Calculated properties

- VMoO₂ [#166]: HSE06 atomic volume 10.3 Å^3/atom
- Hg4SSeTe2 [R-3m], at 1.5 GPa: LDA atomic volume 23.3 Å^3/atom
- Sr₅CdO₆ [#12]: PBEsol atomic volume 16.1 Å^3/atom
- HfNbZnC [#164]: r²SCAN atomic volume 15.4 Å^3/atom
- AlB2-type scandium diboride: PET-OMAD-S (machine-learned potential) atomic volume 9.8 Å^3/atom; vs measured: volume = 10.08 Å³/atom (diffraction)
- Al₆P₃AsSb₂ [#156], -0.5% uniaxial strain along [0001]: PET-MAD-S 1.6 (machine-learned potential) atomic volume 23.7 Å^3/atom
- NaCl-type lanthanum monoxide, +3% biaxial strain in the (001) plane: CHGNet 0.3.0 (machine-learned potential) atomic volume 17.7 Å^3/atom
- IrPO₄ [#109]: r²SCAN atomic volume 9.5 Å^3/atom